First-principles data

L10 FeNi (P4/mmm) | DFT-PBEsol | heat of formation: -0.05 eV/atom
LiSbSe2 (Cm) | MACE-MPA-0+D3(BJ) (machine-learned potential) | atomic volume: 22.7 Å³ per atom
Fe3Co2Ni (P4/mmm) | PET-OMat-S (machine-learned potential) | bulk modulus: 164 GPa
MgZnW2O8 (P2), +3% biaxial strain in the (001) plane | PET-OMAD-S (machine-learned potential) | strain-induced change in total energy: 12.84 meV per atom | average in-plane stress (σxx + σyy)/2 (tensile > 0): 5.800 GPa
Ag3Cu2NiSn2 (Pm), +4.5% biaxial strain parallel to (001) | PET-OMat-S (machine-learned potential) | atomic volume: 17.5 Å³ per atom
ZrSiO4 (P4/mmm) | DFT-r2SCAN | atomic volume: 9.5 Å³ per atom; vs experimental value: ZrSiO4 (I41/amd): volume 10.93 Å³/atom (diffraction)
Pt4SSe4Te3 (Cm), +3.6% biaxial strain in (001), no Poisson relaxation | PBE+D3(BJ) | strain-induced change in total energy: 26.08 meV per atom | average in-plane stress (σxx + σyy)/2 (tensile > 0): 4.943 GPa
TiSiO4 (F-43m), +0.75% biaxial strain parallel to (001) | DFT-PBE | static dielectric constant: 5.0; vs experimental value: Ti0.5Si0.5O2 (alloy): static permittivity 23 (sol-gel film calcined at 600 C, 0.5 kHz to 13 MHz, approximate)
InAsO4 (P3121) | DFT-PBEsol | atomic volume: 14.9 Å³ per atom
NbMo (Cmmm), -3% biaxial strain parallel to (001) | DFT (LDA) | cell length a: 3.081 Å | cell length b: 4.378 Å | lattice parameter c: 4.611 Å | density ρ: 10.09 g cm⁻³ | mean nearest-neighbour distance: 2.677 Å | shortest Nb–neighbor distance in the first coordination shell: 2.677 Å
LuNbO4 (P21) | DFT-PBE (remark: doubtful) | reciprocal of the direction-averaged inverse hole effective mass: 2.256 mₑ
MnNiCo2 (P4mm) | DFT-PBE | total magnetic moment per atom: 0.99 μ_B/atom
Rh3Si2 (P-3m1), +2% biaxial strain parallel to (0001) | MACE-MPA-0 (machine-learned potential) (remark: without LO-TO splitting) | ω_max(Γ): 308 1/cm
GaAl2As3 (P3m1), +2% biaxial strain in (11-20), no Poisson relaxation | DFT-r2SCAN | strain-induced change in total energy: 9.983 meV per atom | average in-plane stress (σxx + σyy)/2 (tensile > 0): 3.403 GPa
alpha-SnSe (Pnma) | HSE06@PBE (remark: doubtful: the k-points may have missed a band edge, or a crossing of bands) | calculated direct band gap: 1.248 eV; vs experimental value: smallest direct gap 1.2 eV (orthorhombic, 300 K)
Hf2SnS6, two-dimensional (2D) nanosheet | DFT-PBEsol | mean nearest-neighbour distance: 2.514 Å | out-of-plane distance between the outermost atoms: 3.116 Å | cell length a: 3.608 Å | cell length b: 18.91 Å | average nearest-neighbor distance at the 6-coordinate Sn site: 2.572 Å